Simulation summary

[PBEsol] NbSi5C6 (P3m1): volume per atom = 11.0 Å³ per atom
[r2SCAN+rVV10] W4S3Se2Te3 (Pm): volume per atom = 23.1 Å³ per atom
[r2SCAN] HfO4Ti (F-43m): volume per atom = 27.0 Å³ per atom
[revTPSS] O6Si2Sn (C2), -1.6% biaxial strain parallel to (001): volume per atom = 14.0 Å³ per atom
[PET-MAD-S 1.6+D3(BJ) (machine-learned potential)] AuF4P (Cmmm): volume per atom = 15.2 Å³ per atom
[CHGNet 0.3.0+D3(BJ) (machine-learned potential)] LiC (Immm), +1.2% biaxial strain in the (001) plane: volume per atom = 11.9 Å³ per atom; vs expt.: unstrained LiC (Immm): volume = 11.99 Å³/atom (diffraction)
[PET-MAD-S 1.6 (machine-learned potential)] AlBNSb (Pmm2): volume per atom = 14.6 Å³ per atom
[PET-OMat-S+D3(BJ) (machine-learned potential)] Al2GaInP4 (R3m), +1.5% uniaxial deformation along [0001]: volume per atom = 21.6 Å³ per atom